At the r²SCAN level, orthorhombic MgCdHg2Te4 [Pmm2, orthorhombic] (uniaxial strain ∥ [001]: +1.5%, transverse dimensions constant) shows an energy difference ΔE with respect to the unstrained lattice of 1.117 meV/atom and a uniaxial stress (tension positive) of 0.733 GPa.

According to PBE, Fe3PbSn [R-3m] (+5.4% shear strain between [0001] and [1-100]) has an average nearest-neighbor distance ⟨dNN⟩ of 2.593 Å, a shortest center-to-vertex distance in the Fe coordination polyhedron of 2.496 Å and a longest center-to-vertex distance in the Fe coordination polyhedron of 2.936 Å.

According to PBE, rhombohedral CsRbCl2 [R-3m, rhombohedral] has a Voigt–Reuss–Hill shear modulus of 6.81 GPa, a Hill-averaged Young's modulus of 17.42 GPa, a C11 of 21.58 GPa, a C12 of 7.67 GPa and a C13 of 10.14 GPa.

At the SevenNet-l3i5 (machine-learned potential) level, tetragonal CdSc2Te4 [I-4, tetragonal] shows a Voigt–Reuss–Hill shear modulus of 7.95 GPa, a Hill-averaged Young's modulus of 21.18 GPa, a C11 of 27.71 GPa, a C12 of 17.68 GPa, a C13 of 17.58 GPa and a C33 of 28.21 GPa.

At the PET-OMat-S (machine-learned potential) level, cubic CuNiAuZn [F-43m, cubic] shows an average volume per atom of 13.6 Å³ per atom.

At the SevenNet-0 (machine-learned potential) level, monoclinic Cd3Zn5S5Se3 [Cm, monoclinic] shows an incompressibility of 57 GPa.

At the r²SCAN level, h-MgO [P63/mmc, hexagonal] (remark: doubtful: it includes the strain energy of another functional's geometry) shows a heat of formation of -2.98 eV atom⁻¹. Experimentally, MgO (Fm-3m) has a formation enthalpy of -601.6 kJ/mol.

According to PBE, rutile CoF2 ((001) in-plane biaxial strain of -3%) has a maximum site-projected spin moment of 2.627 μB. Experiment gives unstrained CoF2 (rutile, P42/mnm) an ordered moment of 2.57 μB (powder, for Co, neutron diffraction).

According to HSE06@PBE, tetragonal LiBiSn2O6 [P4/mmm, tetragonal] has a computed band gap Eg of 3.20 eV.

According to PBEsol, LiBaAs [P-6m2] has an average volume per atom of 26.4 Å³ per atom.

At the PBE level, TiMo2NiSi4 [Pm] (-3% uniaxial strain along [100], other dimensions held) shows an average nearest-neighbor distance ⟨dNN⟩ of 2.387 Å, a shortest center-to-vertex distance in the Ni coordination polyhedron of 2.283 Å and a longest center-to-vertex distance in the Ni coordination polyhedron of 2.520 Å.

At the LDA level, tetragonal NaLi2CuTiSe4 [P-42m, tetragonal] ((001) in-plane biaxial strain of -3%) (remark: doubtful) shows an effective mass of electrons of 1.20 m_0.